First-principles data

Compound & Space group & Case & lab value & Method & Remark & Result \\
\hline
trigonal TiMnTe4 & P-3m1, no. 164 & neutral manganese vacancy, 24-atom cell, from the pure elements & - & HSE06 & doubtful: it includes the strain energy of another functional's geometry & E_f 2.8 eV \\
hexagonal Zr2AgZn6(10-10) & P6/mmm, no. 191 & 13.1 Å film & - & r2SCAN & - & workfunction 4.3 eV \\
tetragonal La2IrNi4Sb3 & P-4m2, no. 115 & neutral nickel vacancy (site 1 of 3), 30-atom cell & - & PBEsol+DMFT & - & max. long-lived d moment (PM state) 0.144 μ_B; instantaneous d-shell moment (maximum over sites) 1.006 μ_B \\
MgZn2S3 & P31m & - & - & HSE06 & - & computed largest energy gap near the Fermi level 3.747 eV; computed gap between the highest occupied and lowest unoccupied levels 3.747 eV \\
monoclinic ordered HfSnS3.5Se0.5 & Pm, no. 6 & neutral sulfur vacancy (site 7 of 7), 24-atom cell, from the pure elements & - & r2SCAN & doubtful: it includes the strain energy of another functional's geometry & E_f 2.2 eV \\
cubic TaRuCoZn(110) & F-43m, no. 216 & 4.2 Å film & - & r2SCAN+rVV10 & - & surface formation energy 2.8 J m-2 \\
tetragonal ordered Ba0.5Sr0.5WO4(100) & I-4m2, no. 119 & 7.8 Å film & - & r2SCAN & - & surface formation energy 0.3 J m-2 \\
rhombohedral B5P2As2Sb & R3m, no. 160 & neutral hydrogen interstitial defect, 30-atom cell, from the pure elements & - & PBEsol+D3(BJ) & doubtful: it includes the strain energy of another functional's geometry & E_f 1.3 eV \\
hexagonal SrZn5 & P6/mmm, no. 191 & - & - & SOGGA & - & DOS near E_F (about ±0.4 eV) 0.384 states/eV per atom \\
tetragonal zinc germanium dinitride (ZnGeN2) & I-42d, no. 122 & (110) slab, 6.4 Å film & bulk ZnGeN2 (Pna21): band gap 3.2 eV (powder, diffuse reflectance at room temperature) & HSEsol & - & computed bandgap energy 2.6 eV \\
KLa2TaO6 & R3 & neutral Ta-on-La antisite (site 2 of 2), 30-atom cell & - & PBEsol & doubtful & total magnetic moment per cell 0.500 μ_B; maximum spin magnetic moment on a single atom 0.103 μ_B \\
fcc cobalt metal & - & calcium substitutional, 1 in 27 & - & GAM & - & substitution energy E_sub 3.0 eV \\
hexagonal TiVMo2N4(11-20) & P-6m2, no. 187 & 5.6 Å film & - & WC & - & workfunction 3.5 eV \\
chalcopyrite silver gallium disulfide & - & phosphorus incorporated on the silver sublattice, 1 in 10 & - & PBEsol & - & substitution energy E_sub 2.4 eV \\
ordered InSe0.5S0.5 & - & neutral indium vacancy (next to 1 In, 2 S and 1 Se) in a sheet, 32-atom cell, from the pure elements & - & PBEsol & - & E_f 2.7 eV \\
hexagonal magnesium carbodiimide (MgCN2) & P63/mmc, no. 194 & (11-20) slab, 6.5 Å film & - & HSE06 & - & nearest-neighbor distance averaged over all atoms 1.435 Å; vertical distance between the film's topmost and bottommost nuclei 5.054 Å; minimum interatomic distance 1.215 Å \\
orthorhombic GeGa2O4 & Ama2, no. 40 & tin incorporated on the gallium sublattice, 1 in 12 & - & HSE06 & - & substitution energy E_sub 2.8 eV \\
tetragonal potassium manganese trichloride (KMnCl3) & P4/mbm, no. 127 & - & KMnCl3 (tetragonal perovskite): density 2.67 g/cm³ (flotation in toluene) & HSE06 & not the ground state & lattice parameter a 7.014 Å; length of lattice vector c 5.140 Å; calculated density 2.632 g/cm^3; nearest-neighbor distance averaged over all atoms 2.681 Å; minimum interatomic distance 2.535 Å \\
orthorhombic germanium(II) selenide (GeSe) & Imm2, no. 44 & (100) slab, 11.3 Å film & bulk GeSe (orthorhombic layered, Pnma): smallest direct gap 1.21 eV (300 K, photoreflectance) & r2SCAN+rVV10 & - & computed minimum direct band gap 1.038 eV \\
orthorhombic ordered Ca2Pt4Al2.75Ga0.25Si & Imm2, no. 44 & - & - & HSE06 & - & DOS near E_F (about ±0.4 eV) 0.377 states/eV per atom \\
Sc3BC3 & P4/mmm & (110) surface, 11.7 Å film & - & LDA & doubtful: it includes the strain energy of another functional's geometry & surface formation energy 1.5 J m-2 \\
HfZrCS & P-6m2 & neutral S vacancy (next to 6 Zr), 32-atom cell, from the pure elements & - & r2SCAN+SOC & - & E_f 4.5 eV \\
monoclinic HfNbS2Te2 & P2/m, no. 10 & - & - & HSE06+D3(BJ) & - & computed bandgap energy 0.0 eV \\
pyrite-type GeN2(001) & - & 9.4 Å film & - & revTPSS & - & ionization energy 4.9 eV \\